Relaxed structures from a DFT study of interstitial Au in LiTaO3 (R3c)

They can include metastable forms and reference structures, such as a clean host or a free molecule. Learned potentials proposed many of the starting structures, and made any amorphous part.

A periodic cell (AuLi16O48Ta16, charge +1), relaxed in r2SCAN with forces of up to 0.26 eV/Å left:
81
Lattice="5.1374 -8.8982 0 -5.1374 -8.8982 0 -5.1374 -2.9661 -9.201" pbc="T T T"
Li -5.101 -11.812 -9.171
Ta -5.173 -14.757 -8.573
Ta -7.692 -10.389 -8.54
Ta -5.105 -5.895 -8.547
Ta -2.55 -10.35 -8.417
O -4.196 -16.164 -7.607
O -6.781 -15.037 -7.602
O -1.659 -14.996 -7.604
O -7.027 -8.832 -7.589
O -4.1 -7.268 -7.628
O -4.465 -4.368 -7.552
O -4.184 -19.449 -7.532
O -4.49 -13.285 -7.541
O -6.683 -11.676 -7.527
O -1.541 -11.675 -7.512
O -4.202 -10.543 -7.506
O -1.876 -8.817 -7.494
Li -7.651 -13.334 -6.939
Li -2.558 -13.283 -6.891
Li -5.148 -8.904 -6.944
Li -0.011 -8.895 -6.888
Ta -2.664 -16.296 -6.449
Ta -5.122 -11.84 -6.178
Ta 0.06 -11.81 -6.208
Ta -2.563 -7.415 -6.232
O -2.895 -5.689 -5.359
O -3.59 -17.555 -5.259
O -3.143 -14.81 -5.24
O -6.048 -13.124 -5.157
O -1.032 -13.055 -5.237
O -3.462 -12.061 -5.233
O -5.767 -10.325 -5.208
O -0.613 -10.282 -5.247
O -3.547 -8.756 -5.234
O -6.255 -7.759 -5.217
O -0.939 -7.586 -5.218
Au -4.927 -6.138 -5.221
O -3.469 -3.114 -5.191
Li -2.551 -19.202 -4.651
Li -5.135 -14.796 -4.616
Li -2.537 -10.386 -4.648
Li -2.579 -16.305 -3.887
Ta -2.555 -13.323 -3.901
Ta -5.095 -8.881 -3.894
Ta -0.014 -8.874 -3.917
Ta -2.515 -4.359 -3.849
O 0.755 -7.346 -2.961
O -1.666 -17.877 -2.929
O -1.632 -14.729 -2.909
O -4.19 -13.531 -2.936
O 1.002 -13.51 -2.864
O -1.895 -11.797 -2.933
O -4.138 -10.224 -2.934
O 1.023 -10.168 -2.941
O -1.647 -9.066 -2.942
O -1.54 -5.741 -2.925
O -1.86 -2.839 -2.92
O -4.453 -7.436 -2.813
Li -5.11 -11.85 -2.305
Li 0.038 -11.836 -2.317
Li -2.539 -7.37 -2.276
Li 2.606 -7.354 -1.82
Ta 0.01 -14.81 -1.623
Ta -2.565 -10.357 -1.636
Ta 2.582 -10.314 -1.605
Ta 0.032 -5.915 -1.61
O -0.638 -13.253 -0.694
O -3.559 -11.674 -0.656
O 1.578 -11.645 -0.664
O -0.91 -10.525 -0.651
O -0.984 -7.243 -0.662
O -0.614 -4.371 -0.67
O -1.005 -16.092 -0.585
O -3.196 -8.838 -0.634
O 1.958 -8.8 -0.595
O -3.495 -6.123 -0.625
O 1.653 -6.126 -0.599
O -0.903 -1.644 -0.64
Li -2.558 -4.413 -0.248
Li -0.001 -17.749 -0.015
Li -2.554 -13.317 -0.028

A periodic cell (AuLi16O48Ta16, charge +4, atomic moments summing to 0.9 μB), relaxed in r2SCAN with forces of up to 0.13 eV/Å left:
81
Lattice="5.1374 -8.8982 0 -5.1374 -8.8982 0 -5.1374 -2.9661 -9.201" pbc="T T T"
Li -7.674 -16.284 -9.18
Li -2.625 -16.323 -9.182
Li -5.117 -11.951 -9.191
Ta -7.622 -10.379 -8.531
Ta -2.644 -10.337 -8.535
Ta -5.161 -6.017 -8.528
Ta -5.157 -14.857 -8.334
O -4.245 -19.41 -7.604
O -1.66 -11.797 -7.581
O -4.425 -4.434 -7.555
O -6.819 -15.063 -7.455
O -1.613 -15.043 -7.479
O -6.75 -11.701 -7.467
O -4.244 -10.607 -7.51
O -7.04 -8.858 -7.51
O -1.963 -8.895 -7.488
O -4.15 -7.285 -7.507
O -4.129 -16.171 -7.434
O -4.521 -13.307 -7.444
Li -2.647 -13.431 -6.994
Li -5.166 -17.752 -6.926
Li -7.659 -13.391 -6.906
Li -5.138 -8.921 -6.823
Ta -0.03 -11.839 -6.656
Ta -2.517 -16.396 -6.182
Ta -5.133 -11.821 -6.172
Ta -2.664 -7.436 -6.176
O -0.701 -10.306 -5.352
O -3.565 -17.643 -5.17
O -3.183 -14.783 -5.226
O -6.195 -13.177 -5.21
O -0.921 -13.132 -5.166
O -3.522 -12.083 -5.157
O -5.796 -10.329 -5.196
O -3.599 -8.758 -5.187
O -6.053 -7.638 -5.174
O -0.946 -7.608 -5.208
O -3.24 -5.893 -5.183
O -3.608 -3.098 -5.158
Li -5.149 -14.818 -4.753
Li -7.665 -10.351 -4.556
Li -2.627 -10.367 -4.625
Li -5.131 -6.014 -4.535
Ta -2.695 -13.468 -3.905
Au -0.039 -11.838 -3.919
Ta -0.05 -8.756 -3.93
Ta -2.464 -4.53 -3.869
Ta -5.149 -8.933 -3.843
O -1.669 -18.063 -2.891
O -1.572 -14.64 -2.893
O -4.266 -13.549 -2.892
O -1.822 -11.851 -2.94
O 0.892 -10.315 -2.923
O -4.117 -10.231 -2.875
O -1.622 -9.142 -2.916
O -4.532 -7.398 -2.865
O 0.677 -7.361 -2.905
O -1.561 -5.847 -2.893
O -1.975 -2.958 -2.893
O 0.948 -13.564 -2.85
Li -2.537 -16.366 -2.304
Li -5.143 -11.834 -2.292
Li -2.624 -7.462 -2.297
Li 0.08 -11.969 -1.629
Ta -0.008 -5.952 -1.564
Ta -0.022 -14.86 -1.534
Ta -2.542 -10.388 -1.55
Ta 2.566 -10.423 -1.537
O 1.889 -8.859 -0.654
O -1.039 -16.183 -0.61
O -3.578 -11.731 -0.64
O -0.93 -10.656 -0.553
Li -5.125 -8.914 -0.571
O -3.176 -8.865 -0.616
O -0.962 -7.301 -0.597
O -3.476 -6.169 -0.625
O 1.641 -6.113 -0.603
O -0.677 -4.436 -0.602
O -0.932 -1.72 -0.606
O -0.611 -13.336 -0.524
O 1.557 -11.696 -0.521

A periodic cell (AuLi16O48Ta16, charge +3), relaxed in r2SCAN with forces of up to 0.41 eV/Å left:
81
Lattice="5.1374 -8.8982 0 -5.1374 -8.8982 0 -5.1374 -2.9661 -9.201" pbc="T T T"
Li -5.07 -11.819 -9.194
Li -7.719 -7.468 -9.189
Ta -5.093 -14.866 -8.725
Ta -5.056 -6.044 -8.722
Ta -2.608 -10.219 -8.56
Ta -7.676 -10.451 -8.472
O -1.738 -15.272 -7.708
O -4.238 -10.554 -7.585
O -1.883 -8.735 -7.583
O -4.211 -19.592 -7.524
O -4.159 -16.101 -7.502
O -6.618 -14.949 -7.508
O -4.209 -13.347 -7.521
Au -2.121 -13.342 -7.497
O -6.62 -11.763 -7.54
O -7.085 -8.921 -7.478
O -4.074 -7.15 -7.543
O -5.186 -4.395 -7.55
O -1.735 -11.401 -7.256
Li -5.099 -17.79 -7.076
Li -5.132 -8.849 -6.892
Li -7.465 -13.336 -6.764
Ta -2.572 -16.383 -6.17
Li -5.014 -14.81 -6.176
Ta -5.046 -11.802 -6.192
Ta -2.504 -7.368 -6.201
Ta 0.038 -11.764 -6.065
O -6.019 -13.242 -5.285
O -3.512 -8.68 -5.259
O -6.025 -7.59 -5.265
O -3.171 -5.814 -5.297
O -3.417 -3.171 -5.283
O -3.562 -17.69 -5.228
O -3.252 -14.841 -5.176
O -5.713 -10.312 -5.24
O -0.659 -10.267 -5.163
O -0.839 -7.487 -5.216
O -3.488 -12.035 -5.134
O -0.902 -13.101 -5.044
Li -7.629 -10.391 -4.612
Li -2.572 -10.351 -4.638
Li -5.087 -5.898 -4.629
Li 0.043 -5.868 -4.15
Ta -2.543 -13.354 -3.878
Ta -5.085 -8.858 -3.93
Ta 0.039 -8.843 -3.892
Ta -2.522 -4.454 -3.907
O -1.899 -2.87 -3.05
O -1.604 -17.961 -2.983
O -4.069 -10.164 -2.955
O -1.534 -14.673 -2.901
O 1.009 -13.562 -2.921
O -4.201 -13.549 -2.885
O -1.924 -11.824 -2.861
O 1.021 -10.18 -2.94
O -1.61 -9.04 -2.911
O -4.432 -7.34 -2.946
O 0.698 -7.339 -2.883
O -1.513 -5.768 -2.929
Li -5.117 -11.794 -2.552
Li 0.04 -11.879 -2.489
Li -2.507 -16.3 -2.356
Li -2.542 -7.379 -2.262
Ta -2.491 -10.322 -1.66
Ta 2.619 -10.337 -1.684
Ta 0.058 -14.882 -1.63
Ta 0.002 -5.964 -1.572
O -0.84 -1.735 -0.812
O -0.598 -13.285 -0.678
O 1.642 -11.698 -0.699
O -0.968 -16.133 -0.591
O -3.489 -11.656 -0.568
O -0.853 -10.517 -0.633
O -3.198 -8.867 -0.618
O 2.033 -8.807 -0.641
O -0.982 -7.268 -0.605
O -3.478 -6.18 -0.593
O 1.656 -6.014 -0.604
O -0.696 -4.435 -0.629
Li -5.087 -8.89 -0.109
Li -2.476 -13.296 -0.023

A periodic cell (AuLi16O48Ta16, charge +3, atomic moments summing to 1.9 μB), relaxed in r2SCAN with forces of up to 0.28 eV/Å left:
81
Lattice="5.1374 -8.8982 0 -5.1374 -8.8982 0 -5.1374 -2.9661 -9.201" pbc="T T T"
Li -7.686 -16.291 -9.183
Ta -5.14 -14.889 -8.753
Ta -7.693 -10.384 -8.551
Ta -5.012 -5.879 -8.551
Ta -2.55 -10.312 -8.543
O -1.574 -15.072 -7.586
O -4.557 -13.325 -7.581
O -1.464 -11.643 -7.589
O -7.023 -8.848 -7.555
O -4.055 -7.214 -7.552
O -4.185 -19.438 -7.535
O -4.106 -16.068 -7.545
O -6.676 -15.043 -7.541
O -6.709 -11.7 -7.524
O -4.169 -10.612 -7.53
O -1.879 -8.84 -7.527
O -4.452 -4.367 -7.525
Li -5.125 -17.749 -6.954
Li -7.663 -13.389 -6.91
Li -5.057 -8.845 -6.944
Au -2.545 -13.326 -6.8
Ta -2.519 -16.424 -6.251
Li -5.139 -14.835 -6.199
Ta -5.211 -11.788 -6.228
Ta 0.143 -11.772 -6.197
Ta -2.536 -7.399 -6.208
O -3.282 -14.79 -5.27
O -6.04 -13.246 -5.251
O -3.542 -8.72 -5.256
O -6.032 -7.6 -5.25
O -3.152 -5.848 -5.26
O -3.536 -17.634 -5.241
O -0.95 -13.155 -5.244
O -3.483 -12.039 -5.237
O -5.79 -10.31 -5.234
O -0.603 -10.3 -5.236
O -0.839 -7.512 -5.248
O -3.413 -3.133 -5.219
Li -2.518 -10.345 -4.671
Li -5.078 -5.916 -4.672
Li 2.594 -10.353 -4.509
Li 0.022 -5.901 -4.134
Ta -5.093 -8.872 -3.917
Ta 0.031 -8.851 -3.896
Ta -2.515 -4.448 -3.889
Ta -2.54 -13.335 -3.806
O -1.537 -14.688 -2.967
O 0.967 -13.549 -2.962
O -4.096 -10.216 -2.967
O 1.054 -10.163 -2.952
O -1.626 -9.072 -2.962
O -4.432 -7.352 -2.956
O -1.879 -2.896 -2.963
O -1.596 -17.979 -2.942
O -4.177 -13.541 -2.892
O -1.871 -11.806 -2.94
O 0.671 -7.328 -2.916
O -1.506 -5.743 -2.894
Li 0.078 -11.82 -2.517
Li -2.512 -7.383 -2.352
Li -2.543 -16.312 -2.34
Li -5.116 -11.841 -2.335
Ta 0.061 -14.872 -1.649
Ta -2.552 -10.325 -1.65
Ta 2.635 -10.342 -1.623
Ta 0.016 -5.923 -1.51
O -0.966 -16.131 -0.652
O -0.666 -13.319 -0.707
O -3.511 -11.679 -0.657
O 1.613 -11.704 -0.691
O -0.893 -10.546 -0.682
O -3.199 -8.823 -0.649
O 1.979 -8.836 -0.634
O -0.958 -7.274 -0.599
O -3.453 -6.115 -0.638
O 1.689 -6.091 -0.604
O -0.605 -4.386 -0.606
O -0.873 -1.671 -0.64
Li -0.008 -17.772 -0.01
Li 0.07 -8.912 -0.009
Li -2.506 -4.407 -0.023

A periodic cell (AuLi38O114Ta38, charge +3), relaxed in r2SCAN with forces of up to 0.12 eV/Å left:
191
Lattice="7.706 10.3812 4.6005 12.8434 -1.483 -4.6005 -5.1374 11.8642 -4.6005" pbc="T T T"
O 8.363 8.961 -7.518
O 6.149 10.55 -7.524
O 8.608 11.731 -7.509
Li 5.13 8.911 -6.861
Li 10.265 8.856 -6.811
Li 7.716 13.355 -6.429
Ta 10.27 5.93 -6.191
Ta 2.573 10.379 -6.17
Ta 7.704 10.373 -6.166
Ta 10.239 14.855 -6.218
O 12.18 11.915 -5.251
O 11.885 14.583 -5.282
O 12.195 2.962 -5.224
O 9.27 4.604 -5.225
O 6.773 5.708 -5.224
O 11.929 5.689 -5.243
O 4.486 7.464 -5.214
O 9.643 7.454 -5.221
O 1.555 9.07 -5.219
O 6.701 9.063 -5.215
O 11.851 9.06 -5.213
O -0.925 10.192 -5.219
O 4.219 10.169 -5.224
O 9.358 10.17 -5.222
O 1.933 11.924 -5.236
O 7.09 11.91 -5.188
O 4.144 13.505 -5.229
O 9.276 13.521 -5.208
O 6.78 14.611 -5.187
O 9.624 16.361 -5.245
O 11.844 17.96 -5.213
Li 10.259 2.979 -4.577
Li 7.705 7.407 -4.575
Li 12.826 7.408 -4.582
Li 2.566 7.469 -4.563
Li 0.054 11.845 -4.559
Li 5.152 11.859 -4.573
Li 10.27 11.872 -4.569
Li 7.703 16.311 -4.576
Li 12.821 16.295 -4.576
Ta 10.265 -0.008 -3.88
Li 12.808 1.475 -3.893
Ta 7.73 4.431 -3.904
Ta 12.838 4.432 -3.9
Ta -0.004 8.909 -3.871
Ta 5.14 8.903 -3.869
Ta 10.28 8.898 -3.876
Ta -2.582 13.189 -3.895
Ta 2.585 13.333 -3.863
Ta 12.827 13.342 -3.897
Ta 10.273 17.803 -3.872
Ta 15.412 17.811 -3.869
Ta 7.712 13.35 -3.809
O -1.963 14.95 -3.135
O 6.047 4.18 -2.974
O 16.295 13.153 -2.952
O 8.634 -0.203 -2.915
O 5.81 1.496 -2.939
O 11.016 1.519 -2.928
O 13.727 3.036 -2.894
O 8.731 3.103 -2.937
O 11.194 4.241 -2.934
O 3.208 6.011 -2.928
O 8.329 5.964 -2.916
O 13.497 5.952 -2.928
O 1.001 7.596 -2.913
O 6.139 7.571 -2.919
O 11.286 7.561 -2.936
O -1.653 8.687 -2.92
O 3.485 8.701 -2.915
O 8.633 8.691 -2.926
O 13.763 8.677 -2.919
O 0.635 10.444 -2.924
O 5.773 10.433 -2.92
O 10.926 10.424 -2.904
O 16.042 10.428 -2.926
O -1.605 11.985 -2.883
O 3.568 12.008 -2.927
O 8.707 12.021 -2.876
O 13.828 12.029 -2.933
O 0.911 13.129 -2.942
O 6.056 13.147 -2.901
O 11.188 13.131 -2.922
O 3.194 14.884 -2.926
O 8.367 14.878 -2.878
O 13.445 14.882 -2.936
O 0.981 16.496 -2.919
O 6.134 16.476 -2.928
O 11.265 16.471 -2.917
O 16.412 16.476 -2.924
O 3.484 17.595 -2.938
O 8.622 17.586 -2.927
O 13.767 17.597 -2.9
O 10.915 19.331 -2.926
O 3.415 3.248 -2.65
Li 7.786 1.44 -2.287
Li 5.16 5.898 -2.319
Li 10.272 5.928 -2.294
Li 15.417 5.947 -2.251
Li -0.011 5.983 -2.273
Li 2.565 10.381 -2.27
Li 7.694 10.379 -2.277
Li 12.86 10.37 -2.313
Li -0.015 14.831 -2.313
Li 5.106 14.824 -2.32
Li 10.287 14.819 -2.327
Li 15.374 14.828 -2.286
Li 7.728 19.273 -2.262
Ta 5.285 2.83 -1.684
Ta 10.288 2.961 -1.583
Ta 2.58 7.445 -1.581
Ta 7.709 7.412 -1.597
Ta 12.85 7.371 -1.606
Ta 17.982 7.42 -1.557
Ta 10.296 11.845 -1.567
Ta 0.03 11.86 -1.554
Ta 5.119 11.864 -1.568
Ta 15.416 11.855 -1.594
Ta 2.505 16.335 -1.61
Ta 7.645 16.343 -1.599
Ta 12.845 16.337 -1.586
Ta 5.162 20.718 -1.614
O 4.706 4.638 -0.724
O 4.453 13.417 -0.666
O 4.199 16.149 -0.65
O 1.914 0.051 -0.644
O 4.162 1.626 -0.617
O 1.386 2.678 -0.576
O 6.825 2.771 -0.625
Au 2.861 3.969 -0.597
O 9.64 4.488 -0.628
O 1.577 6.069 -0.644
O 6.733 6.133 -0.579
O 11.84 6.082 -0.627
O 9.366 7.21 -0.634
O 14.49 7.198 -0.63
O 4.208 7.252 -0.584
O 12.186 8.928 -0.631
O 1.906 8.952 -0.619
O 7.06 8.961 -0.638
O 17.338 8.964 -0.62
O 4.125 10.541 -0.613
O 9.281 10.546 -0.605
O 14.398 10.535 -0.64
O 19.535 10.592 -0.627
O 1.655 11.668 -0.61
O 6.773 11.661 -0.633
O 11.935 11.682 -0.592
O 17.046 11.666 -0.614
O 9.667 13.397 -0.588
O 14.78 13.397 -0.648
O 1.553 15.003 -0.633
O 6.686 14.998 -0.63
O 11.829 14.989 -0.588
O 9.324 16.149 -0.599
O 1.918 17.862 -0.62
O 7.044 17.866 -0.625
O 4.125 19.455 -0.625
O 1.645 20.574 -0.598
Li 7.715 13.339 -0.225
Li 12.899 13.364 -0.224
Li 7.704 4.463 0.032
Li 5.135 8.94 0.031
Li 10.249 8.891 0.006
Li 15.412 8.892 0.03
Li 2.553 13.353 0.028
Li 5.125 17.84 0.034
Ta 5.039 14.913 0.634
Ta 10.233 14.928 0.641
Ta 10.251 5.932 0.692
Ta 7.679 10.35 0.695
Ta 12.826 10.294 0.657
Ta 2.566 10.364 0.731
Ta 5.15 6.029 0.755
O 8.33 11.929 1.633
O 5.983 13.451 1.601
O 8.562 14.654 1.642
O 3.51 5.77 1.701
O 5.839 7.514 1.699
O 10.922 7.461 1.676
O 3.583 9.06 1.689
O 8.708 9.073 1.679
O 13.853 9.053 1.669
O 6.054 10.19 1.69
O 11.198 10.173 1.669
O 5.77 16.346 1.669
Li 10.214 11.798 2.223
Li 5.047 11.8 2.322
Li 7.732 7.434 2.359
Ta 7.5 13.37 2.735
Li 7.662 10.387 4.554

A periodic cell (AuLi38O114Ta38, charge +3, atomic moments summing to 1.9 μB), relaxed in r2SCAN with forces of up to 0.16 eV/Å left:
191
Lattice="7.706 10.3812 4.6005 12.8434 -1.483 -4.6005 -5.1374 11.8642 -4.6005" pbc="T T T"
Li 7.696 10.388 -9.143
O 8.36 8.946 -7.538
O 6.15 10.534 -7.544
O 8.635 11.658 -7.526
Li 5.174 8.873 -6.865
Li 7.749 13.335 -6.915
Li 10.282 8.909 -6.848
Ta 2.669 10.447 -6.211
Ta 7.725 10.356 -6.198
Ta 10.296 14.832 -6.182
Ta 10.27 5.92 -6.094
O 12.21 3.016 -5.229
O 9.279 4.589 -5.194
O 6.791 5.717 -5.225
O 11.934 5.732 -5.201
O 4.509 7.481 -5.243
O 9.623 7.463 -5.198
O 1.583 9.056 -5.235
O 6.705 9.063 -5.227
O 11.836 9.067 -5.23
O -0.933 10.193 -5.233
O 4.245 10.2 -5.217
O 9.36 10.175 -5.231
O 1.926 11.901 -5.229
O 7.063 11.909 -5.24
O 12.2 11.921 -5.226
O 4.139 13.49 -5.232
O 9.276 13.512 -5.228
O 6.779 14.632 -5.225
O 11.949 14.619 -5.236
O 9.664 16.364 -5.24
O 11.882 17.951 -5.236
Li 10.281 2.953 -4.604
Li 2.599 7.402 -4.58
Li 7.71 7.409 -4.582
Li 12.854 7.426 -4.575
Li 0 11.893 -4.577
Li 10.286 11.87 -4.588
Li 7.769 16.318 -4.627
Li 12.885 16.286 -4.578
Li 5.148 11.866 -4.539
Ta 10.303 -0.032 -3.942
Ta 7.686 4.433 -3.871
Ta 12.866 4.442 -3.87
Ta 5.143 8.896 -3.874
Ta 10.282 8.914 -3.87
Ta 2.564 13.345 -3.884
Ta 7.685 13.309 -3.942
Ta -2.553 13.359 -3.863
Ta 12.85 13.357 -3.875
Ta 10.375 17.802 -3.942
Ta 15.416 17.785 -3.892
Ta 0.001 8.904 -3.795
O 8.652 17.525 -2.999
O 8.64 -0.192 -2.924
O 5.77 1.538 -2.934
O 10.939 1.513 -2.946
O 3.566 3.134 -2.931
O 8.706 3.102 -2.937
O 13.87 3.115 -2.931
O 6.044 4.239 -2.92
O 11.205 4.227 -2.932
O 3.209 5.99 -2.938
O 8.342 5.975 -2.938
O 13.504 5.977 -2.927
O 0.989 7.558 -2.925
O 6.133 7.566 -2.927
O 11.29 7.582 -2.936
O -1.642 8.696 -2.886
O 3.481 8.691 -2.945
O 8.623 8.698 -2.932
O 13.772 8.692 -2.932
O 0.665 10.413 -2.91
O 5.781 10.429 -2.92
O 10.924 10.444 -2.922
O 16.059 10.438 -2.938
O -1.551 12.011 -2.944
O 3.575 12.021 -2.924
O 8.706 12.024 -2.934
O 13.853 12.026 -2.937
O 0.92 13.13 -2.932
O 6.058 13.135 -2.942
O 11.199 13.148 -2.927
O 16.329 13.16 -2.934
O -1.899 14.872 -2.922
O 3.219 14.872 -2.929
O 8.346 14.867 -2.939
O 13.5 14.885 -2.928
O 1.036 16.485 -2.935
O 6.113 16.533 -2.911
O 11.299 16.47 -2.937
O 16.434 16.492 -2.895
O 3.563 17.579 -2.918
O 13.786 17.585 -2.933
O 10.924 19.322 -2.916
Li 10.282 5.933 -2.478
Li 7.681 1.508 -2.288
Li -0.008 5.918 -2.251
Li 5.126 5.918 -2.277
Li 15.424 5.929 -2.324
Li 7.694 10.369 -2.301
Li 12.853 10.393 -2.335
Li 0.011 14.835 -2.268
Li 5.125 14.811 -2.307
Li 10.318 14.83 -2.29
Li 15.404 14.843 -2.261
Li 2.584 10.38 -2.248
Au 7.701 19.28 -2.188
Ta 10.293 2.883 -1.649
Ta 0.017 2.982 -1.587
Ta 5.126 2.961 -1.58
Ta 2.583 7.411 -1.576
Ta 7.684 7.42 -1.61
Ta 12.875 7.438 -1.608
Ta 18.025 7.428 -1.619
Ta -0.002 11.883 -1.565
Ta 5.123 11.882 -1.591
Ta 10.24 11.884 -1.608
Ta 15.411 11.871 -1.59
Ta 7.723 16.189 -1.63
Ta 2.564 16.3 -1.594
Ta 12.854 16.315 -1.578
Li 5.095 17.771 -1.593
Ta 5.029 20.818 -1.615
O 9.57 4.449 -0.684
O 11.862 6.066 -0.662
O 9.364 7.219 -0.67
O 6.96 17.82 -0.651
O 1.883 0.037 -0.607
O 4.107 1.632 -0.648
O 6.775 2.737 -0.629
O 1.648 2.75 -0.625
O 4.497 4.498 -0.623
O 1.574 6.093 -0.629
O 6.714 6.091 -0.628
O 4.23 7.207 -0.634
O 14.501 7.21 -0.627
O 1.938 8.948 -0.636
O 7.067 8.949 -0.633
O 12.198 8.935 -0.621
O 17.336 8.932 -0.624
O 4.14 10.55 -0.628
O 9.277 10.547 -0.622
O 19.547 10.538 -0.64
O 14.394 10.552 -0.643
O 17.059 11.648 -0.637
O 1.651 11.656 -0.63
O 6.783 11.668 -0.627
O 11.91 11.684 -0.628
O 4.494 13.425 -0.64
O 9.621 13.414 -0.639
O 14.765 13.398 -0.63
O 1.59 14.988 -0.621
O 6.709 14.965 -0.628
O 11.829 15.005 -0.63
O 9.337 16.13 -0.629
O 4.268 16.197 -0.643
O 1.945 17.845 -0.635
O 4.209 19.356 -0.636
O 1.685 20.552 -0.646
Li 7.645 4.414 0.013
Li 2.572 4.453 0.025
Li 5.14 8.898 0.009
Li 10.275 8.886 -0.012
Li 15.387 8.912 -0.013
Li 2.564 13.335 0.029
Li 12.841 13.387 0.017
Li 7.708 13.346 0.06
Ta 10.243 5.841 0.474
Li 5.12 17.807 0.469
Ta 12.801 10.451 0.648
Ta 5.143 5.933 0.707
Ta 2.587 10.384 0.711
Ta 7.696 10.419 0.676
Ta 5.124 14.84 0.726
Ta 10.276 14.837 0.715
O 10.829 7.413 1.643
O 13.903 9.107 1.608
O 3.505 5.719 1.669
O 5.79 7.471 1.66
O 3.587 9.061 1.672
O 8.689 9.053 1.674
O 11.202 10.141 1.681
O 6.063 10.189 1.668
O 8.352 11.918 1.663
O 6.136 13.531 1.672
O 8.623 14.623 1.671
O 5.771 16.378 1.692
Li 7.684 7.373 2.275
Li 5.132 11.893 2.292
Li 10.279 11.902 2.332

A periodic cell (AuLi16O48Ta16, charge +2, atomic moments summing to 0.9 μB), relaxed in r2SCAN with forces of up to 0.32 eV/Å left:
81
Lattice="5.1374 -8.8982 0 -5.1374 -8.8982 0 -5.1374 -2.9661 -9.201" pbc="T T T"
Li -0.059 -11.87 -9.199
Ta -5.174 -14.884 -8.461
Li -2.672 -13.313 -8.47
Ta -2.631 -10.335 -8.487
Ta -5.213 -5.904 -8.487
Ta -7.828 -10.317 -8.422
O -4.563 -4.356 -7.557
O -4.327 -19.446 -7.514
O -4.188 -16.187 -7.507
O -6.839 -15.011 -7.532
O -1.758 -14.925 -7.526
O -4.44 -13.358 -7.477
O -1.696 -11.764 -7.536
O -6.803 -11.66 -7.477
O -4.231 -10.554 -7.471
O -7.128 -8.812 -7.479
O -1.976 -8.826 -7.532
O -4.215 -7.224 -7.53
Li -5.205 -8.895 -6.943
Li -0.078 -8.885 -6.859
Li -2.646 -4.419 -6.907
Li -2.653 -13.329 -6.42
Ta -2.631 -16.278 -6.179
Ta -5.181 -11.866 -6.202
Ta -0.092 -11.863 -6.194
Ta -2.638 -7.403 -6.215
O -6.211 -13.18 -5.253
O -0.713 -10.305 -5.26
O -3.633 -17.595 -5.215
O -3.265 -14.76 -5.179
O -1.079 -13.177 -5.199
O -3.555 -12.077 -5.195
O -5.825 -10.329 -5.232
O -3.625 -8.723 -5.235
O -6.105 -7.581 -5.234
O -0.992 -7.598 -5.24
O -3.29 -5.874 -5.238
O -3.586 -3.172 -5.237
Li -7.77 -10.377 -4.796
Li -2.623 -10.373 -4.68
Li -0.063 -14.809 -4.561
Li -0.065 -5.907 -4.629
Ta -5.204 -8.858 -3.957
Ta -0.082 -8.856 -3.928
Ta -2.652 -4.484 -3.939
Ta -2.602 -13.334 -3.827
O -1.719 -17.957 -2.966
O 0.916 -10.221 -2.971
O -1.732 -9.081 -2.957
O -1.951 -2.918 -2.986
O -1.63 -14.665 -2.878
O 0.876 -13.561 -2.914
O -4.275 -13.456 -2.906
O -1.97 -11.786 -2.94
O -4.231 -10.204 -2.918
O -4.546 -7.365 -2.941
O 0.553 -7.33 -2.928
O -1.615 -5.744 -2.93
Li -2.653 -7.358 -2.38
Li -0.076 -11.876 -2.268
Li 2.499 -7.399 -2.274
Li -0.078 -2.935 -2.289
Ta 2.538 -10.428 -1.813
Ta -2.728 -10.381 -1.679
Ta -0.05 -14.864 -1.576
Ta -0.013 -5.801 -1.638
O -0.982 -10.827 -0.73
O -0.712 -4.307 -0.657
O -1.052 -16.184 -0.615
O -0.657 -13.352 -0.576
O -3.665 -11.662 -0.63
O 1.542 -11.623 -0.6
O 1.89 -8.875 -0.647
O -3.163 -8.835 -0.609
O -3.533 -6.146 -0.618
O 1.605 -6.123 -0.639
O -1.057 -1.645 -0.616
Au -0.32 -8.898 -0.518
O -1.034 -6.974 -0.485
Li 2.523 -13.337 -0.075
Li 2.536 -4.412 -0.007
